Crystal & Symmetry & Functional & Remark & Result & measured \\
\hline
tetragonal FePt(101)/hexagonal BeO(0001)A junction & - & r2SCAN+rVV10 & this method failed a lab check: work of separation & work of separation 1.83 J/m² & - \\
Ir$_{3}$Zr$_{5}$ & P6$_{3}$/mcm & r²SCAN & - & volume 19.3 Å³ per atom & Ir3Zr5 (P6122): volume = 20.09 Å³/atom (diffraction) \\
C2/m TaAs2(100) on Pmc21 AlInN2(010) [wurtzite (10-10)] & - & r2SCAN+rVV10 & this method failed a lab check: work of separation & work of separation 2.06 J/m² & - \\
fcc Ag(110)/orthorhombic SrGd$_{2}$O$_{4}$(001) junction & - & r2SCAN+rVV10 & this method failed a lab check: work of separation & work of separation 0.992 J/m² & - \\
rock-salt ThSe(100)/hexagonal CdSe(10-10) junction & - & r2SCAN+rVV10 & this method failed a lab check: work of separation & work of separation 0.901 J/m² & - \\
fcc Al(110)/tetragonal AlGaAs$_{2}$(100) [zincblende (110)] junction & - & r2SCAN+rVV10 & - & shortest distance across 2.49 Å; interface dipole -0.412 eV & - \\
Ir(111)/SiO$_{2}$(100) (rutile type) interface & - & r2SCAN+rVV10 & this method failed a lab check: a work of adhesion's change between two substrates & work of separation 0.400 J/m²; work of adhesion (at most twice the metal's surface energy) 0.395 J/m²; contact angle 150 degrees & - \\
CuGePSe & R3m & r²SCAN & - & density 5.02 g/cm³; energy above competing phases 24 meV/atom; cohesive energy 3.62 eV/atom; states at Fermi level 0.12 per eV per atom & - \\
trigonal BaMg$_{2}$P$_{2}$(0001)/rhombohedral NiBr$_{2}$(0001) junction & - & r2SCAN+rVV10 & - & work of separation 0.358 J/m²; shortest distance across 2.99 Å; interface dipole -1.03 eV & - \\
tetragonal Ta$_{4}$N$_{5}$(001)/cubic SiC$_{2}$N$_{4}$(100) junction & - & r2SCAN+rVV10 & - & shortest distance across 2.07 Å; interface dipole -3.92 eV & - \\
Fm-3m TiN(100) on P-3m1 CaMg2Bi2(10-11) & - & r2SCAN+rVV10 & - & shortest distance across 2.15 Å; interface dipole -0.423 eV & - \\
rhombohedral Ba$_{3}$Nb$_{2}$O$_{8}$(01-12) on tetragonal Ba$_{2}$SnO$_{4}$(001) & - & r2SCAN+rVV10 with HSE06 band edges & - & valence offset (film less substrate) -1.77 eV; conduction offset (film less substrate) 0.00174 eV & - \\